Computed values

According to TM, orthorhombic TlRb2Br3 (space group Immm) (remark: doubtful) has an electron effective mass m* of 1.08 m₀.
At the SevenNet-l3i5 (machine-learned potential) level, rutile VO2 shows a cell volume per atom of 10.3 Å³/atom. Experimentally, VO2 (P42/mnm) has a volume of 9.77 Å³/atom (diffraction).
At the HSE06 level, As substituting for Ge in orthorhombic Sr3GeO (space group Imma) (1 of 8 replaced) shows a computed energy gap between occupied and unoccupied states of 0.000 eV.
At the PBEsol level, Au substituting for B in Mg3BN3 (space group P63/mmc) (1 in 6) shows a total magnetic moment per cell of 2 Bohr magnetons and a largest atomic spin magnetic moment of 0.403 Bohr magnetons.
According to r2SCAN, neutral Ni on the Co site in cubic ZnNiCoZr (space group F-43m) (cell size N_atoms = 32) (remark: doubtful: the cells may be in different spin or electronic states, so their differences needn't come from the stated change) has a DOS within ~0.4 eV of EF of 0.467 states/eV per atom and a total magnetic moment per cell of 8.512 Bohr magnetons.
According to r2SCAN, tetragonal Bi4AgPd3Sr2 (space group P-4m2) has a unit-cell parameter a of 4.814 angstrom and a lattice constant c of 11.29 angstrom.
At the rVV10 level, tetragonal NiRuSc2 (space group P4/mmm) shows a DOS within ~0.4 eV of EF of 0.450 states/eV per atom.
At the r2SCAN level, a neutral vacancy on the Se sublattice (site 3 of 3) in rhombohedral MgCa4Se5 (space group R-3m) (cell size N_atoms = 40) shows a computed widest DOS gap near the Fermi level EF of 1.469 eV and a computed energy gap between occupied and unoccupied states of 0.553 eV.